First-principles data

Within DFT (r2SCAN), HfPt<sub>4</sub> in I4/m, no. 87 is found to have a ρ of 19.75 g/cm³, a nearest-neighbor distance averaged over all atoms of 2.811 Å, an a of 6.339 Å, a c of 4.012 Å and a mean Hf-site bond distance (CN = 12) of 2.841 Å.
Within DFT (r2SCAN), Hg2Zn6S5Se3 in P3m1 is found to have an effective mass of electrons of 0.11 m_0.
Within DFT (PBEsol), Co2N in Pnnm (+3.6% shear strain between [010] and [100]) is found to have a density of states within about 0.2 eV of the Fermi energy of 0.877 states/eV per atom, an energy relative to the unstrained structure of 5.758 meV/atom and a σ<sub>shear</sub> of 5.824 GPa.
Ba<sub>2</sub>CN<sub>2</sub>Br<sub>2</sub> in C2/m, no. 12 was studied in PET-MAD-S 1.6+D3(BJ) (machine-learned potential) (remark: without LO-TO splitting), where its highest Γ-point phonon frequency equals 1937 cm⁻¹.
Within r2SCAN+D3(BJ), β-cristobalite silicon dioxide in I-42d, no. 122 (biaxially strained by +4.5% in the (110) plane, cell otherwise fixed) is found to have a calculated band gap of 6.2 eV. In experiments on unstrained SiO2 (phase not stated), the band gap is 9.0 eV (indirect).
Within DFT (r2SCAN), Ba2AuAs in R3m is found to have a calculated minimum direct band gap of 0.935 eV.
Within DFT (PBEsol), MgCdZn2Te4 in P-42m is found to have a hole eff. mass (directional harmonic avg.) of 0.232 m_0, an isotropic shear modulus μ (Hill approximation) of 17.08 GPa, an E<sub>VRH</sub> of 45.35 GPa, a stiffness matrix element C11 of 57.03 GPa and a stiffness matrix element C12 of 36.16 GPa.
Within BEEF-vdW, ScNb<sub>3</sub> in P6<sub>3</sub>/mmc, no. 194 is found to have a volume of 20 A^3/atom.
Within LDA (VWN)+SOC, WMoRh2 in I4/mmm is found to have a density of states within about 0.2 eV of the Fermi energy of 0.518 states/eV per atom and an average Fermi velocity of 6.657 10⁵ m/s.
NaPS<sub>2</sub> in R3m, no. 160 was studied in TASK, where its effective mass of electrons equals 0.27 m_0.
Within Hartree-Fock, CuZn2GaTe4 in I-42m (-0.8% biaxial strain in the (100) plane) (remark: without LO-TO splitting) is found to have a highest Γ-point phonon frequency of 208 cm⁻¹.
Within DFT (r2SCAN), ordered AuAlSTe<sub>0.5</sub>Se<sub>0.5</sub> in P1, no. 1 is found to have a lowest optical phonon frequency at Γ (imaginary shown as negative) of 36.03 cm⁻¹, an average high-frequency dielectric constant of 6.543 and a static refractive index n(0) averaged over directions of 2.558.
NaCl-type caesium fluoride (+0.8% uniaxial deformation along [001]) was studied in DFT (PBEsol) (remark: without LO-TO splitting), where its highest Γ-point phonon frequency equals 120 cm⁻¹. As measured, CsF (Fm-3m) has a highest zone-centre phonon of 127 cm⁻¹ (film, far-infrared transmission).
KMgBN<sub>2</sub> in I-4m2, no. 119 was studied in DFT (PBEsol), where its calculated band gap equals 1.2 eV.
VZn<sub>2</sub>Al in P4/mmm, no. 123 was studied in PET-OMAD-S (machine-learned potential), where its lowest optical phonon frequency at Γ (imaginary shown as negative) equals 169.2 cm⁻¹.
ZnSnAs2 in R3m was studied in hybrid DFT (HSE06), where its density of states within about 0.2 eV of the Fermi energy equals 0.014 states/eV per atom and its structural energy difference relative to the I-42d form equals 43.22 meV/atom.
ordered Cd<sub>0.125</sub>Hg<sub>0.125</sub>Zn<sub>0.75</sub>Te in P3m1, no. 156 was studied in Stillinger-Weber (force field), where its volume equals 30 A^3/atom.
Within MS-B86bl, ordered PbS<sub>0.25</sub>Se<sub>0.75</sub> in R-3m, no. 166 is found to have a calculated minimum direct band gap of 0.364 eV.
NaIn<sub>2</sub>Cl<sub>3</sub> in Immm, no. 71 was studied in EV93, where its effective mass of electrons equals 0.49 m_0.
Within hybrid DFT (HSE06), HgZn<sub>2</sub>Se<sub>3</sub> in Cc, no. 9 is found to have an a of 7.162 Å, a lattice parameter b of 12.44 Å, a c of 7.152 Å, a ρ of 6.276 g/cm³, a nearest-neighbor distance averaged over all atoms of 2.499 Å and a lattice angle β of the conventional cell of 109.2 °.
ordered Cd<sub>0.25</sub>Hg<sub>0.75</sub>Te in I-42m, no. 121 was studied in CHGNet 0.3.0 (machine-learned potential), where its volume equals 37 A^3/atom.
ZrGeO4 in I41/a was studied in DFT (PBEsol), where its a equals 4.869 Å, its c equals 10.54 Å, its ρ equals 6.061 g/cm³, its nearest-neighbor distance averaged over all atoms equals 1.840 Å and its mean bond length at the Ge site for 4-fold coordination equals 1.780 Å. In experiments on it, a = 4.871, c = 10.57 Å (scheelite).
Tl<sub>4</sub>SbBi<sub>3</sub> in P-43m, no. 215 was studied in PET-OMAD-S (machine-learned potential), where its formation enthalpy equals 0.2 eV/atom.
zirconium(II) oxide in P4/nmm, no. 129 was studied in PET-OMat-S (machine-learned potential) (remark: without LO-TO splitting), where its highest Γ-point phonon frequency equals 528 cm⁻¹.
Within PET-MAD-S 1.6 (machine-learned potential), SrBaF4 in R-3m is found to have a lowest optical phonon frequency at Γ (imaginary shown as negative) of 81.22 cm⁻¹, an isotropic average of the lattice thermal conductivity tensor at 300 K of 4.175 W/m·K, a lattice thermal conductivity κ<sub>⊥</sub> (normal to c) at 300 K of 4.085 W/m·K, a phonon thermal conductivity along the c-axis at 300 K of 4.354 W/m·K and an orientation-averaged phonon thermal conductivity at 300 K for isotopically pure material of 4.181 W/m·K.
niobium metal in Fddd, no. 70 was studied in DFT (r2SCAN), where its density of states within about 0.2 eV of the Fermi energy equals 1.073 states/eV per atom and its average Fermi velocity equals 5.731 10⁵ m/s.
Within DFT (PBEsol), cadmium orthostannate in C2/m, no. 12 is found to have an effective mass of electrons of 0.22 m_0. When Cd2SnO4 (Fd-3m) is measured, the electron mass is 0.22 m_e (film, method of four coefficients).
rock salt lead(II) telluride was studied in DFT (r2SCAN), where its Δn (n<sub>e</sub> − n<sub>o</sub>) equals 0.000.
SrAu<sub>2</sub>AgAl<sub>2</sub> in P-3m1, no. 164 was studied in HISS, where its calculated band gap equals 0.0 eV.
PbSiO<sub>4</sub> in P222<sub>1</sub>, no. 17 was studied in hybrid DFT (HSE06), where its calculated minimum direct band gap equals 3.039 eV.
CdHg3ZnTe5 in Imm2 (at 2 GPa) was studied in PET-MAD-S 1.6 (machine-learned potential), where its volume equals 32 A^3/atom.
Within HISS, ordered In<sub>0.4</sub>Ga<sub>0.4</sub>Al<sub>0.2</sub>P in I-4m2, no. 119 is found to have a volume of 22 A^3/atom.